DFT results

Calculations on Zr4CN3 (space group Pm-3m, No. 221) (pressurized to 7.5 GPa) with PET-MAD-S 1.6 (machine-learned potential) yield a Hill-averaged shear modulus GH of 159.1 GPa, a Young's modulus E in the Hill approximation of 393.7 GPa, an elastic modulus C11 of 568.3 GPa, an elastic modulus C12 of 90.10 GPa, an elastic modulus C44 of 120.5 GPa and a Voigt-Reuss-Hill Poisson ratio ν_VRH of 0.237.

Calculations on TaRuO4 (space group P2_1/c, No. 14) with MACE-MPA-0 (machine-learned potential) yield a Hill-averaged shear modulus GH of 90.97 GPa, a Young's modulus E in the Hill approximation of 243.4 GPa, a Voigt-Reuss-Hill Poisson ratio ν_VRH of 0.338, a longitudinal acoustic velocity (polycrystalline average) of 6.395 km/s, an aggregate shear-wave velocity VS of 3.167 km/s and a θD from the mean sound velocity of 482.4 K.

Calculations on Al3NP2 (space group P3m1) with PBEsol yield a Hill-averaged shear modulus GH of 45.53 GPa, a Young's modulus E in the Hill approximation of 118.9 GPa, an elastic modulus C11 of 158.6 GPa, an elastic modulus C12 of 70.90 GPa, an elastic modulus C13 of 60.66 GPa and an elastic modulus C33 of 225.6 GPa.

Calculations on Ti2MoCo (space group P4/mmm, No. 123) with EAM (force field) yield a Hill-averaged shear modulus GH of 57.80 GPa, a Young's modulus E in the Hill approximation of 152.7 GPa, an elastic modulus C11 of 196.2 GPa, an elastic modulus C12 of 114.7 GPa, an elastic modulus C13 of 123.7 GPa and an elastic modulus C33 of 168.0 GPa.

With PET-OMat-S (machine-learned potential), we obtain for Ga5AlAs6 (space group R3, No. 146) a Hill-averaged shear modulus GH of 38.35 GPa, a Young's modulus E in the Hill approximation of 94.79 GPa, an elastic modulus C11 of 115.2 GPa, an elastic modulus C12 of 39.56 GPa, an elastic modulus C13 of 23.59 GPa and an elastic modulus C33 of 134.6 GPa.

Calculations on CGeSi14 (space group P-42m, No. 111) with GFN1-xTB (tight binding) yield a Hill-averaged shear modulus GH of 49.54 GPa, a Young's modulus E in the Hill approximation of 126.5 GPa, an elastic modulus C11 of 143.2 GPa, an elastic modulus C12 of 70.46 GPa, an elastic modulus C13 of 70.55 GPa and an elastic modulus C33 of 139.8 GPa.

Calculations on TaNb2C3 (space group Amm2, No. 38) with SevenNet-l3i5 (machine-learned potential) yield a Hill-averaged shear modulus GH of 140.5 GPa and a Young's modulus E in the Hill approximation of 364.9 GPa.

Calculations on wurtzite mercury selenide (space group P6_3mc, No. 186) with Stillinger-Weber (force field) yield a Hill-averaged shear modulus GH of 18.83 GPa, a Young's modulus E in the Hill approximation of 50.37 GPa, an elastic modulus C11 of 78.13 GPa, an elastic modulus C12 of 40.25 GPa, an elastic modulus C13 of 36.43 GPa and an elastic modulus C33 of 81.94 GPa. As measured, HgSe (F-43m) has a shear modulus of 14.8 GPa (isotropic average of measured elastic constants).

Calculations on Al6N5Sb (space group Cm) with PET-OMat-S (machine-learned potential) yield a Hill-averaged shear modulus GH of 65.05 GPa, a Young's modulus E in the Hill approximation of 159.9 GPa, a Voigt-Reuss-Hill Poisson ratio ν_VRH of 0.229, a longitudinal acoustic velocity (polycrystalline average) of 7.017 km/s, an aggregate shear-wave velocity VS of 4.159 km/s and a θD from the mean sound velocity of 583.0 K.

Calculations on CuZn2O3 (space group P3m1, No. 156) with MACE-MPA-0 (machine-learned potential) yield a Hill-averaged shear modulus GH of 28.64 GPa, a Young's modulus E in the Hill approximation of 79.73 GPa, an elastic modulus C11 of 182.2 GPa, an elastic modulus C12 of 106.6 GPa, an elastic modulus C13 of 85.61 GPa and an elastic modulus C33 of 188.7 GPa.

Calculations on face-centered cubic palladium with PET-MAD-S 1.6 (machine-learned potential) yield a Hill-averaged shear modulus GH of 39.28 GPa, a Young's modulus E in the Hill approximation of 109.6 GPa, an elastic modulus C11 of 199.1 GPa, an elastic modulus C12 of 161.7 GPa, an elastic modulus C44 of 64.26 GPa and a Voigt-Reuss-Hill Poisson ratio ν_VRH of 0.395. As measured, it has a shear modulus of 48 GPa (fcc, 293 K), a Young's modulus of 124 GPa (fcc), a C11 of 227.1 GPa (cubic, single crystal), a C12 of 176 GPa (cubic, single crystal), a C44 of 71.73 GPa (cubic, single crystal, 300 K) and a Poisson's ratio of 0.39 (fcc, 298 K, annealed).

Calculations on FeCo3 (space group Pm-3m, No. 221) with PET-OMat-S (machine-learned potential) yield a Hill-averaged shear modulus GH of 76.07 GPa, a Young's modulus E in the Hill approximation of 200.4 GPa, an elastic modulus C11 of 234.8 GPa, an elastic modulus C12 of 156.7 GPa, an elastic modulus C44 of 118.6 GPa and a Voigt-Reuss-Hill Poisson ratio ν_VRH of 0.317.

Calculations on Ag6O2ClI (space group P4/mmm, No. 123) with MACE-MPA-0 (machine-learned potential) yield a Hill-averaged shear modulus GH of 9.26 GPa, a Young's modulus E in the Hill approximation of 26.47 GPa, an elastic modulus C11 of 77.76 GPa, an elastic modulus C12 of 56.91 GPa, an elastic modulus C13 of 53.54 GPa and an elastic modulus C33 of 81.57 GPa.

Calculations on NiCu2 (space group Fm-3m) with PBE yield a Hill-averaged shear modulus GH of 8.66 GPa, a Young's modulus E in the Hill approximation of 25.35 GPa, an elastic modulus C11 of 122.8 GPa, an elastic modulus C12 of 113.5 GPa, an elastic modulus C44 of 13.12 GPa and a Voigt-Reuss-Hill Poisson ratio ν_VRH of 0.464.

Calculations on CdMgTe2 (space group P3m1, No. 156) with PET-OMAD-S (machine-learned potential) yield a Hill-averaged shear modulus GH of 12.01 GPa, a Young's modulus E in the Hill approximation of 32.54 GPa, an elastic modulus C11 of 54.52 GPa, an elastic modulus C12 of 31.73 GPa, an elastic modulus C13 of 25.44 GPa and an elastic modulus C33 of 61.61 GPa.

With SevenNet-0 (machine-learned potential), we obtain for manganese (Mn) (space group Fm-3m, No. 225) a Hill-averaged shear modulus GH of 44.70 GPa, a Young's modulus E in the Hill approximation of 126.7 GPa, an elastic modulus C11 of 277.3 GPa, an elastic modulus C12 of 241.3 GPa, an elastic modulus C44 of 80.89 GPa and a Voigt-Reuss-Hill Poisson ratio ν_VRH of 0.417. Experiment gives Mn (A12, I-43m) a Poisson's ratio of 0.236. Experiment gives Mn (I-43m) a shear modulus of 79.43 GPa. Experiment gives Mn (α, I-43m) a Young's modulus of 198 GPa.